With DFT-HSE06, we obtain for Pb2BaRb2S4 (C2/m) a theoretical band gap of 1.86 eV.
With DFT-HSE06, we obtain for In2BaO4 (Fd-3m) a theoretical band gap of 3.07 eV. When In2BaO4 (monoclinic, P21/c) is measured, the band gap is 2.8 eV (powder, diffuse reflectance).
Calculations on WMg2SrN4 (Pmn2_1) with DFT-HSE06 yield a theoretical band gap of 3.89 eV.
With DFT-r2SCAN, we obtain for HoDyCF2 (P3m1) (remark: 4f levels left out) a theoretical band gap of 1.40 eV.
With DFT-HSE06, we obtain for SrZrPd2Sb2 (P-3m1) a theoretical band gap of 0.00 eV.
With r²SCAN+U, we obtain for PuBiLi2O6 (R-3) a theoretical band gap of 1.41 eV.
With r²SCAN+rVV10, we obtain for C12H8F3N3O (P-1) a theoretical band gap of 2.59 eV.
With DFT-r2SCAN, we obtain for ZnIr2Nb (I4/mmm) a theoretical band gap of 0.00 eV.
Calculations on Ti5NbRh6 (Immm) with DFT-r2SCAN yield a theoretical band gap of 0.00 eV.
With DFT-HSE06, we obtain for CsRb2UF6 (R3) a theoretical band gap of 1.39 eV.
Calculations on Tc2FeF8 (P-1) with DFT-HSE06 yield a theoretical band gap of 2.14 eV.
With DFT-HSE06, we obtain for CmTiO3Cl (C2/m) a theoretical band gap of 4.47 eV.